First-principles data

- Hg3S2Se (Imm2, #44): DFT (PBEsol) (remark: without LO-TO splitting) highest zone-center phonon 272 cm⁻¹
- MoSTe (R3m, #160), +2% uniaxial strain along [1-100], other dimensions held: r2SCAN+D3(BJ) (remark: without LO-TO splitting) highest zone-center phonon 414 cm⁻¹
- FeSi-type ruthenium monosilicide, -1.5% uniaxial strain along [111]: DFT (PBE) (remark: without LO-TO splitting) highest zone-center phonon 447 cm⁻¹
- Ga2MgAgGe2 (P3m1, #156): PET-OMat-S (machine-learned potential) (remark: without LO-TO splitting) highest zone-center phonon 191 cm⁻¹
- Cd2ZnSeTe2 (Imm2): PET-OMat-S (machine-learned potential) (remark: without LO-TO splitting) highest zone-center phonon 176 cm⁻¹
- 2H-tantalum disulfide (P63/mmc, #194): DFT-LDA (remark: without LO-TO splitting) highest zone-center phonon 403 cm⁻¹; vs lab value: highest zone-centre phonon 404 cm⁻¹ (2H, single crystal, 300 K, Raman spectroscopy)
- hcp lithium (P63/mmc, #194), -2% uniaxial strain along [11-20]: optB88-vdW (remark: without LO-TO splitting) highest zone-center phonon 319 cm⁻¹
- NbN (Fm-3m), on the lattice of HfN: SevenNet-l3i5 (machine-learned potential) (remark: without LO-TO splitting) highest zone-center phonon 358 cm⁻¹